## LaYO3 (R32), (10-10) surface, 6.9 Å film
r²SCAN+D3(BJ)-ATM results
ionization energy: 4.58 eV

## 2H-CuScO₂ (P6₃/mmc), (112̄0)-oriented surface, thickness t = 6.4 Å
DFT (PBE) results
ionization energy: 4.21 eV

## N-phase NaNbO₃, (112̄0)-oriented surface, thickness t = 8.2 Å
DFT (PBE) results
ionization energy: 7.16 eV

## Na₅Cl₃Br₂ (C2/m), (100)-oriented surface, thickness t = 9.1 Å
HSE06@PBE results
ionization energy: 7.28 eV

## Mg₃SeTe₂ (P6₃mc), (101̄0)-oriented surface, thickness t = 3.9 Å
HSE06@PBE results
ionization energy: 6.20 eV

## SnGe (P6₃mc), (101̄0)-oriented surface, 3.7 Å thick hydrogen-passivated film
DFT (PBEsol) results
ionization energy: 4.82 eV

## GeSiCSn (R3m), (112̄0)-oriented surface, thickness t = 3.7 Å
DFT (PBE) results
ionization energy: 4.78 eV

## MgZnO₂, (010) film, ~11 Å thick ({10-10} of the parent hexagonal lattice), outermost Mg replaced by Sn
PW91 results
ionization energy: 5.39 eV

## 3R-MoS₂ (R3m), sheet, 4 layers thick
DFT (LDA) results
remark: doubtful
ionization energy: 5.40 eV
lab value: MoS2 (2H monolayer, P63/mmc): ionisation energy 6.02 eV (monolayer, UPS)

## VAsO₅ (Pmn2₁), sheet, 1L
PBE+D3(BJ) results
ionization energy: 8.52 eV

## alpha-PbO (P4/nmm), sheet, 1 layer
LAK results
ionization energy: 4.72 eV

## CdHgTe₂ (P3m1), (112̄0)-oriented surface, thickness t = 9.2 Å
hybrid DFT (HSE06) results
ionization energy: 5.67 eV

## PbSnO2 (Imma), sheet, 2 layers
PBE0@PBE results
ionization energy: 5.17 eV

## zincblende GaP, (110)-oriented surface, thickness t = 7.7 Å
PBE+D3 results
ionization energy: 5.36 eV
lab value: ionisation energy 5.98 eV (single crystal, (110) face, 1x1 surface)

## Sc2O3 (P-3m1), (0001) surface, 16.7 Å film
DFT (PBE) results
ionization energy: 6.86 eV

## Cu₂O (Pn3̄m), (111)-oriented surface, thickness t = 4.9 Å
revPBE results
ionization energy: 4.98 eV
lab value: ionisation energy 5.62 eV (cuprite, simple cubic, (111) face, 300 K, photoemission with 6 eV laser light)

## anatase (TiO₂), (110)-oriented surface, thickness t = 4.0 Å
DFT (PBEsol) results
ionization energy: 6.02 eV
lab value: TiO2 (anatase, I41/amd): ionisation energy 7.3 eV (valence band maximum relative to vacuum)

## Bi₃SbTe₆ (Pm), sheet, 2 layers thick
DFT (LDA) results
remark: doubtful
ionization energy: 4.41 eV

## CuPt-ordered In₂AsSb, (112̄0)-oriented surface, thickness t = 8.9 Å
hybrid DFT (HSE06) results
ionization energy: 5.08 eV

## Sn₂F₃I (Cmcm), (110)-oriented surface, thickness t = 12.2 Å
DFT (PBE) results
ionization energy: 5.31 eV

## vacancy-ordered double perovskite Cs₂PbCl₆, (110)-oriented surface, thickness t = 7.7 Å
HSE06@PBE results
ionization energy: 8.32 eV

## wurtzite CuCl, (101̄0)-oriented surface, thickness t = 13.3 Å
DFT (PBE) results
ionization energy: 5.34 eV

## In₂GaP₂Sb (P3m1), (112̄0)-oriented surface, thickness t = 6.4 Å
DFT (r2SCAN) results
ionization energy: 5.22 eV

## MgCd₄S₄Te (I4̄m2), (100)-oriented surface, thickness t = 6.4 Å
WC results
ionization energy: 5.06 eV